Calculated properties

With LAK, we obtain for ordered Hf<sub>0.5</sub>Zr<sub>0.5</sub>S<sub>0.5</sub>Se<sub>1.5</sub> [No. 6] a direction-averaged hole mass m<sub>h</sub> (harmonic mean) of 0.632 m₀.
With PET-OMat-S (machine-learned potential), we obtain for BiCoInNi [No. 31] a volume per atom of 18.3 Å3/atom.
With SevenNet-0 (machine-learned potential), we obtain for FeScW [No. 74] an E<sub>form</sub> of -0.15 eV atom⁻¹.
Calculations on NaSbSe<sub>2</sub> [No. 166] with r²SCAN yield a volume per atom of 25.8 Å3/atom.
With GGA-PBEsol, we obtain for Ag<sub>6</sub>HgInMg<sub>4</sub> [No. 10] (1 + 1 superlattice) a density of electronic states g(E) within roughly 0.4 eV on either side of the Fermi level of 0.241 states/eV per atom.
With SevenNet-0 (machine-learned potential), we obtain for Cr<sub>2</sub>Rh<sub>5</sub>Ru<sub>5</sub> [No. 51] (2 + 2 superlattice) (remark: doubtful: it relaxed to a cell whose proportions differ from the given one's by over 8%) a modulus of rigidity (Hill average) of 44.57 GPa, an aggregate Young's modulus Y (VRH) of 122.3 GPa, a polycrystalline Poisson's ratio ν (Hill average) of 0.372, a longitudinal wave velocity of the polycrystalline aggregate of 4.429 km/s, a transverse elastic wave velocity in the polycrystal of 1.999 km/s and a Debye temperature from elastic constants of 278.8 K.
Calculations on ordered Mg<sub>0.5</sub>Zn<sub>0.5</sub>O [No. 156] (1 + 1 superlattice) with LDA yield a calculated VBM–CBM gap of 1.74 eV. When Mg0.5Zn0.5O (alloy) is measured, the band gap is 4.5 eV (film, metastable solid solution).
Calculations on ZrSeHBr [R3m] with LDA (remark: doubtful: it includes the strain energy of another functional's geometry) yield an E<sub>form</sub> of -1.38 eV atom⁻¹.
Calculations on ordered Ta<sub>0.5</sub>Nb<sub>0.5</sub>N [No. 51] (3 + 3 superlattice) with GGA-PBEsol yield a calculated VBM–CBM gap of 0.00 eV.
Calculations on XA-type CoFe<sub>2</sub>Si with r²SCAN yield a calculated VBM–CBM gap of 0.00 eV.
With PBEsol+SOC, we obtain for CaUSi4 [I-4m2] (1 + 1 superlattice) a density of electronic states g(E) within roughly 0.4 eV on either side of the Fermi level of 1.085 states/eV per atom, a max. atomic spin moment m<sub>s</sub> of 1.339 Bohr magnetons and a largest single-atom μ<sub>orb</sub> (magnitude) of 1.591 Bohr magnetons.
With r²SCAN-L, we obtain for CaSb<sub>2</sub>Ti [No. 166] (remark: doubtful: it includes the strain energy of another functional's geometry) an E<sub>form</sub> of -0.76 eV atom⁻¹.
Calculations on K2Na2PoTe [P4mm] (1 + 1 superlattice) with GGA-PBEsol (remark: doubtful) yield a direction-averaged hole mass m<sub>h</sub> (harmonic mean) of 0.554 m₀.
Calculations on NbS<sub>4</sub>W [No. 187] with GFN1-xTB (tight binding) yield a density of electronic states g(E) within roughly 0.4 eV on either side of the Fermi level of 0.502 states/eV per atom.
Calculations on 2H-AuAlO2 [P63/mmc] with MACE-MPA-0 (machine-learned potential) yield an E<sub>form</sub> of -1.72 eV atom⁻¹.
Calculations on TiCrMo2C2N2 [P3m1] (1 + 1 superlattice) with PET-OMat-S (machine-learned potential) yield a volume per atom of 9.7 Å3/atom.
With r²SCAN, we obtain for ordered TiSe<sub>0.5</sub>S<sub>0.5</sub> [No. 187] (3 + 3 superlattice) a volume per atom of 16.0 Å3/atom.
Calculations on MgOSc<sub>2</sub> [No. 166] with SevenNet-l3i5 (machine-learned potential) yield an elastic tensor component C<sub>44</sub> of 41.57 GPa, a polycrystalline Poisson's ratio ν (Hill average) of 0.318, a longitudinal wave velocity of the polycrystalline aggregate of 7.551 km/s, a transverse elastic wave velocity in the polycrystal of 3.902 km/s and a Debye temperature from elastic constants of 503.1 K.
Calculations on Ni3Li [Pm-3m] with RPA@PBEsol (remark: doubtful: it includes the strain energy of another functional's geometry) yield an E<sub>form</sub> of 0.05 eV atom⁻¹.
Calculations on Y4CdPdAg2 [P4/nmm] (2 + 2 superlattice) with TM (remark: doubtful: it includes the strain energy of another functional's geometry) yield an E<sub>form</sub> of -0.40 eV atom⁻¹.
With AM05, we obtain for CoCr<sub>3</sub>Nb<sub>2</sub> [No. 166] a density of electronic states g(E) within roughly 0.4 eV on either side of the Fermi level of 1.357 states/eV per atom.
Calculations on Ir<sub>3</sub>Mo [No. 194] with MS2 (remark: doubtful: it includes the strain energy of another functional's geometry) yield an E<sub>form</sub> of -0.34 eV atom⁻¹.
Calculations on CaIrO<sub>3</sub> [No. 63] with SevenNet-l3i5 (machine-learned potential) yield a volume per atom of 11.7 Å3/atom. Experimentally, it has a volume of 11.34 Å³/atom (diffraction).
Calculations on AuNiPtZn [No. 123] (1 + 1 superlattice) with v2-sregTM yield a total magnetic moment per atom of 0.14 μB/atom.